Calculated properties

| formula | space group | case | method | remark | result | measured |
|---|---|---|---|---|---|---|
| LuAlO₃ (lutetium orthoaluminate) | Pmc2₁ | - | r2SCAN+rVV10 | - | ΔHf -3.60 eV per atom | - |
| CuZn₂Al₆ | P6̄2m | - | HSE06 hybrid DFT | - | atomic volume 15.7 Å3/atom | - |
| Cs₂RbNi₃H₉ | R3̄m | - | r2SCAN+rVV10 | - | density of states within about 0.4 eV of the Fermi energy 0.244 states/eV per atom | - |
| YV₂Ga₂ | I4/mmm | under an applied pressure of 15 GPa | HSE06 hybrid DFT | - | density of states within about 0.2 eV of the Fermi energy 0.635 states/eV per atom | - |
| CrTiSi₃C₅ | P3m1 | biaxially strained by +0.5% in the (0001) plane | r2SCANh | - | net spin moment 0.20 μ_B/atom | - |
| Cs₂Ag₃H₅ | C2/m | - | DFT (PBEsol) | - | electron effective mass m* 0.88 m_e | - |
| Mg4CdZnO6 | P-3m1 | - | SevenNet-0+D3(BJ) (machine-learned potential) | - | shear modulus (VRH average) 74.53 GPa; VRH-averaged elastic modulus E 192.2 GPa; C11 255.9 GPa; C12 98.25 GPa; C13 93.86 GPa; C33 284.9 GPa | - |
| InGaB₂As₄ | Amm2 | - | vdW-DF-C09 | doubtful: the gap is so narrow that the bands may be crossed or inverted | calculated direct gap Eg,dir 0.228 eV | - |
| AuLi₃ | Pm3̄m | - | HSE06 hybrid DFT | - | lowest optical phonon frequency at Γ (imaginary shown as negative) 183.4 1/cm | - |
| Na₂HgSnSe₂S₂ | C2 | - | SevenNet-0 (machine-learned potential) | - | atomic volume 29.9 Å3/atom | - |
| CGe5Si2 | Pmm2 | - | HSE06 hybrid DFT | - | atomic volume 18.8 Å3/atom | - |
| NaBO₂ (sodium metaborate) | I4̄2d | - | HSE06 hybrid DFT | doubtful: it includes the strain energy of another functional's geometry | ΔHf -2.29 eV per atom | NaBO2 (R-3c): formation enthalpy = -977 kJ/mol (298 K) |
| In₃Al₂As₅ | I4̄m2 | - | PET-OMat-S (machine-learned potential) | - | atomic volume 27.0 Å3/atom | - |
| β-zirconium(IV) molybdate | - | [001] axis strained by -2.25%, remaining dimensions unchanged | r2SCAN meta-GGA | - | average distance from each atom to its closest neighbor 1.825 Å; minimum first-shell coordination distance d_min of Zr 2.134 Å; maximum distance from Zr to its first-shell neighbors 2.260 Å | - |
| AgPdO₂ | Pmmm | - | HSE06 hybrid DFT | - | calculated energy band gap 0.00 eV | - |
| Cd4S3Te | Pmn21 | - | r2SCAN+D4 | - | reciprocal of the direction-averaged inverse hole effective mass 0.379 m_e | - |
| TaW₂Mo | Immm | under an applied pressure of 16 GPa | DFT (PBEsol) | - | lowest optical phonon frequency at Γ (imaginary shown as negative) 161.3 1/cm | - |
| CsCuS | Cmcm | - | PET-OMat-S (machine-learned potential) | - | K0 16 GPa | - |
| In3AlSe6 | R3 | +1.5% biaxial strain in the (0001) plane | r2SCAN meta-GGA | - | lowest optical phonon frequency at Γ (imaginary shown as negative) 54.33 1/cm | - |
| VNbWC₃ | I4mm | - | PET-MAD-S 1.6 (machine-learned potential) | - | C44 78.82 GPa; Poisson's ratio νH in the Hill approximation 0.289; longitudinal wave velocity of the polycrystalline aggregate 6.760 km s⁻¹; transverse sound velocity vt of the polycrystalline aggregate 3.684 km s⁻¹; Debye temperature derived from elastic moduli 562.4 K | - |
| Ag₁₀InSn | C2/m | - | PET-OMAD-S (machine-learned potential) | - | K0 99 GPa | - |
| Ge5STe4 | R-3m | - | MACE-MPA-0 (machine-learned potential) | - | ΔHf -0.10 eV per atom | - |
| VOs | Pm3̄m | - | r2SCAN meta-GGA | - | atomic volume 13.5 Å3/atom | - |
| orthorhombic lanthanum lutetium oxide | - | +2% biaxial strain parallel to (001), zero out-of-plane strain | r2SCAN+SOC | - | calculated direct gap Eg,dir 4.518 eV | LaLuO3 (Pnma): optical gap = 5.6 eV (at an unstated temperature, on a single crystal) |